| Compound | Space group | Theory | Remark | Result | expt. |
|---|---|---|---|---|---|
| orthorhombic monocalcium gallate (CaGa<sub>2</sub>O<sub>4</sub>) | Pna2<sub>1</sub> | BLYP | - | a 10.521 Å; lattice constant b 7.952 Å; c 9.371 Å | a = 10.189, b = 7.725, c = 9.032 Å (diffraction, on the paper's own axes) |
| monoclinic potassium orthotungstate (K<sub>2</sub>WO<sub>4</sub>) | C2/m | B3LYP | - | a 12.536 Å; lattice constant b 6.278 Å; c 7.676 Å; unit-cell angle β 116.37 degrees | a = 12.39, b = 6.105, c = 7.56 Å (crystal structure determination, on the paper's own axes) |
| galaxite (manganese(II) aluminate) | - | revTPSS | - | cell volume per atom 9.9 Å³ per atom | - |
| hexagonal holmium manganite | P6<sub>3</sub>cm | r2SCAN+D4 | - | a 6.066 Å; c 11.394 Å | a = 6.138, c = 11.426 Å (single crystal, powder X-ray diffraction of ground crystal) |
| trigonal iron diiodide (FeI<sub>2</sub>) | P-3m1 | B3LYP | it relaxed far from the starting structure | formation energy per atom -0.58 eV atom⁻¹ | formation enthalpy = -27 kcal/mol (298 K) |
| antifluorite dipotassium monosulfide | - | B3LYP | - | formation energy per atom -1.29 eV atom⁻¹ | formation enthalpy = -376 kJ/mol (298 K) |
| wurtzite CdS | P63mc | PBE+D3 | - | cell volume per atom 25.1 Å³ per atom | volume = 25.12 Å³/atom (diffraction) |
| double perovskite strontium yttrium tantalate | - | r2SCAN+D3 | of the electrons alone, at long wavelengths | real part of the refractive index 2.01; optical birefringence 0.0103 | - |
| huntite-type gadolinium ferroborate | - | PBE0, Reuss's bound, as under hydrostatic pressure | - | bulk elastic modulus 174 GPa | - |
| double hexagonal close-packed lanthanum metal | - | AM05 | - | cell volume per atom 34.5 Å³ per atom | volume = 37.42 Å³/atom (diffraction) |
| monoclinic Ba<sub>3</sub>V<sub>4</sub>O<sub>13</sub> | C2/c | B3LYP | it relaxed far from the starting structure | a 15.943 Å; lattice constant b 9.106 Å; c 10.415 Å; unit-cell angle β 109.97 degrees | a = 16.107, b = 8.949, c = 10.171 Å (powder XRD, on the paper's own axes) |
| anti-ReO3 tricopper nitride | - | PBE+D3 | - | a 3.782 Å | a = 3.81 Å (D0_9) |
| cubic scandium(III) fluoride | - | B3LYP | - | computed direct gap E<sub>g</sub>^dir 9.30 eV | - |
| hexagonal Yb<sub>2</sub>Ni<sub>12</sub>P<sub>7</sub> | P-6 | r²SCAN | - | spin moment at the Ni site 0.00 μ_B | - |
| marcasite chromium diantimonide | - | revTPSS | in its own antiferromagnetic order | net spin moment 0.00 μB per atom | CrSb2 (I4/mcm): saturation moment per atom = 0.4 μB (saturation moment) |
| rutile ruthenia | - | vdW-DF3-opt2 | the same as without the splitting, since it is a metal in vdW-DF3-opt2 | highest zone-center phonon frequency with LO-TO splitting 705 cm^-1 | - |
| trirutile cobalt(II) tantalate | - | HSEsol | - | spin moment at the Co site 2.62 μ_B | - |
| Zn2Mo3O8 | P63mc | r2SCAN0 | - | computed direct gap E<sub>g</sub>^dir 3.96 eV | smallest direct gap = 1.9 eV (single crystal, photoelectrochemical photocurrent spectrum) |
| α-pentatantalum trisilicide | - | vdW-DF3-opt2 | - | cell volume per atom 15.8 Å³ per atom | volume = 15.76 Å³/atom (diffraction) |
| Cu<sub>2</sub>MnAl Heusler alloy | Fm-3m | r²SCAN | - | a 5.903 Å | a = 5.937 Å (L2_1 Heusler) |
| zircon-type lutetium(III) phosphate | I4<sub>1</sub>/amd | SCAN | - | elastic constant C<sub>33</sub> 417 GPa; elastic constant C<sub>44</sub> 87.4 GPa; elastic constant C<sub>66</sub> 23.4 GPa | C33 = 382 GPa (Brillouin scattering), C44 = 84.6 GPa (Brillouin scattering), C66 = 21.7 GPa (Brillouin scattering) |
| cubic copper(II) aluminate (CuAl<sub>2</sub>O<sub>4</sub>) | Fd-3m | HSEsol | - | cell volume per atom 9.2 Å³ per atom | volume = 9.33 Å³/atom (diffraction) |
| tetragonal gadolinium orthovanadate (GdVO<sub>4</sub>) | I4<sub>1</sub>/amd | PBE0 | - | bulk elastic modulus 131 GPa | bulk modulus = 114.6 GPa (powder, ultrasonic measurements) |
| α-potassium acid fluoride | - | PBEsol | without LO-TO splitting | ω<sub>max</sub>(Γ) 1572 cm^-1 | highest zone-centre phonon = 1450 cm⁻¹ (infrared absorption between 90 and 293 K) |